According to PET-OMat-S (machine-learned potential), L21 MnCo₂Ge (external pressure of 10 GPa) (remark: without LO-TO splitting) has a top optical phonon of 288 cm⁻¹.
At the r²SCAN+D3(BJ) level, NbTaS₃Te in P3m1, trigonal (same cell size and shape as NbVS₃Te) (remark: without LO-TO splitting) shows a top optical phonon of 392 cm⁻¹.
At the SevenNet-l3i5 (machine-learned potential) level, CdZn₄Se₂Te₃ in R3m, rhombohedral shows a bulk modulus of 46 GPa.
At the r²SCAN+D3(BJ)-ATM level, Ca₂CdWO₆ in R3, rhombohedral shows a lowest optical phonon at the zone centre (negative if imaginary) of 126.7 cm⁻¹, a mean electronic relative permittivity of 4.298, a long-wavelength refractive index (mean over directions) of 2.073 and a birefringence (extraordinary less ordinary index) of -0.034.
At the HSE06 level, ZnZr in P-3m1, trigonal (same cell size and shape as MgZr) shows a computed band gap of 0.0 eV.
At the PBEsol+D3 level, KMgSbCl6 in P312 (remark: doubtful) shows a mean electron mass of 0.97 electron masses.
According to BLYP, Au₂AgZn in P4/mmm, tetragonal (external pressure of 6 GPa) has a volume of 17 Å³ per atom.
At the HSE06 level, Sr₃Al₂As₃P in C2, monoclinic (uniaxial [100] strain of +2.4%) shows a volume of 27 Å³ per atom.
At the PBEsol+DMFT level, MoCo₅ in P-62m, hexagonal shows a computed band gap of 0.0 eV.
At the HSE06 level, V₂MoMn in F-43m, cubic shows a bulk modulus of 254 GPa.
According to r²SCAN, Cu₂HgSnSe₂Te₂ in Fmm2, orthorhombic has a volume of 27 Å³ per atom.
At the MACE-MPA-0 (machine-learned potential) level, Ti₃WNi₂ in P4/mmm, tetragonal shows a bulk modulus of 154 GPa.
According to MACE-MPA-0 (machine-learned potential), Sc₃PtO in Pm-3m, cubic has a lowest optical phonon at the zone centre (negative if imaginary) of 21.23 cm⁻¹.
According to HISS, HfZrTi₂S₈ in P3m1, trigonal ([11-20] axis strained by -3%, remaining dimensions unchanged) has a computed smallest direct gap of 1.518 eV.
At the optB86b-vdW level, InGaSSe2 in Cc shows a hole mass (harmonic mean over directions) of 0.468 m_e.
At the HSE06 level, CaCd₃F₈ in Pm-3m, cubic shows a volume of 13 Å³ per atom.
According to PET-OMAD-S (machine-learned potential), FeRuAl₄ in Cmmm, orthorhombic has a transverse speed of sound in a polycrystal of 4.170 km/s and an elastic Debye temperature of 584.2 K.
At the HSE06 level, GaBAs2 in R3m (at 2.5 GPa) shows a computed band gap of 1.0 eV.
At the HSE06 level, Cu₂ZnGeTe₂Se₂ in P1, triclinic shows a volume of 25 Å³ per atom.
At the PET-OMAD-S (machine-learned potential) level, PtAlPb in F-43m, cubic shows a shear modulus (Hill average) of 14.35 GPa, a Young's modulus (Hill average) of 41.22 GPa, an elastic constant C11 of 127.7 GPa, an elastic constant C12 of 96.93 GPa, an elastic constant C44 of 13.70 GPa and a Poisson's ratio (Hill average) of 0.436.
According to HSE06, BaAg₂Sn in R-3m, rhombohedral (remark: without LO-TO splitting) has a top optical phonon of 140 cm⁻¹.
At the PET-OMAD-S (machine-learned potential) level, Cu2Zn3 in P-3m1 shows a lowest optical phonon at the zone centre (negative if imaginary) of 77.80 cm⁻¹.
At the GW (G0W0 from r²SCAN) level, Ag₂CdGeSe₂Te₂ in C2, monoclinic shows a computed band gap of 0.6 eV.
According to PET-OMat-S (machine-learned potential), TiRuNiAl in F-43m, cubic (same cell size and shape as TiFeNiAl) (remark: without LO-TO splitting) has a top optical phonon of 356 cm⁻¹.
According to PET-OMAD-S (machine-learned potential), W₂SnP in P4mm, tetragonal (remark: without LO-TO splitting) has a top optical phonon of 341 cm⁻¹.
According to PBEsol, NbVN2 in Pmm2 (2 + 2 superlattice) (remark: doubtful) has an electron-phonon coupling constant λ of 0.129 and an electrons' mean free path at 300 K of 13.57 nm.
At the r²SCAN+D3(BJ) level, VSSe in P3m1 shows a density of 4.757 g/cm³, a mean distance to the nearest neighbour of 2.408 Å, a lattice constant a of 3.247 Å, a lattice constant c of 24.78 Å and a mean distance from the V site to its 6 nearest neighbours of 2.420 Å.
According to HISS, L12-ordered Ni₃Co has a density of states within about 0.2 eV of the Fermi level of 0.387 states/eV per atom, a spin polarisation near the Fermi level of -44.62 % and a largest spin moment on one atom of 2.234 μB. In the lab, Ni3Co (alloy, Fm-3m) shows an ordered moment of 1.9 μB (for Co, neutron diffuse scattering).
According to PET-OMat-S (machine-learned potential), Pt₂MgGa in P4/mmm, tetragonal has a lowest optical phonon at the zone centre (negative if imaginary) of 58.50 cm⁻¹.
At the PBEsol level, RbKNaF₃ in Imm2, orthorhombic shows a mean electronic relative permittivity of 1.994 and a long-wavelength refractive index (mean over directions) of 1.412.
According to PBEsol, PtCd₅ in Cmmm, orthorhombic (same cell size and shape as PtAu₅) has a lowest optical phonon at the zone centre (negative if imaginary) of 95.76 cm⁻¹.
According to PBEsol, MgBeZnTe3 in P3m1 has a static permittivity of 10.